Computed values

PBEsol predicts that Mn₇Co in R3̄m has a K_0 of 200 GPa.
WC predicts that Rh₃Te₂ in R32 has a computed VBM–CBM gap of 0.00 eV.
r²SCAN gives Pd₃In₇ in Im3̄m ([001] axis strained uniaxially by -1.2%) a strain energy E_s of 1.058 meV per atom and an axial stress under uniaxial loading (tensile positive) of -1.324 GPa.
HSEsol predicts that HfS2 in P63/mmc has a computed minimum direct band gap of 1.765 eV.
PBEsol gives IrCu₁₂Ga₃ in P4/mmm an average volume per atom of 12.1 Å3/atom.
SCAN gives BaAlInPo₄ in P4₂22 (remark: doubtful: it includes the strain energy of another functional's geometry) an energy relative to the I222 ordering of 2.149 meV per atom.
HSE06 predicts that Y₂Sc₂BiTe₃ in Cmmm has a ΔE_f of -1.27 eV atom⁻¹.
CHGNet 0.3.0 (machine-learned potential) gives La2Pd2Ag in Cmmm (-1% biaxial strain in the (001) plane) an average volume per atom of 24.8 Å3/atom.
HSE06 gives Rh2CoNiAl4 in P4mm a magnetic moment per atom of 0.17 μ_B/atom.
r2SCAN+rVV10 gives lead sulfide (PbS) in Cmcm (at 2 GPa) a computed minimum direct band gap of 1.390 eV. When PbS (rocksalt, Fm-3m) at ambient pressure is measured, the smallest direct gap is 0.41 eV (300 K).
HSE06 gives chalcopyrite CuBS₂ (+1.12% [110]/[001] shear strain) a computed VBM–CBM gap of 2.77 eV. Measurements on unstrained CuBS2 (I-42d) find a band gap of 3.61 eV (powder, UV-Vis diffuse reflectance).
TPSS predicts that wurtzite silicon carbide (initial structure: wurtzite) (remark: doubtful: it includes the strain energy of another functional's geometry) has a ΔE relative to P63mc of 3.54 meV per atom.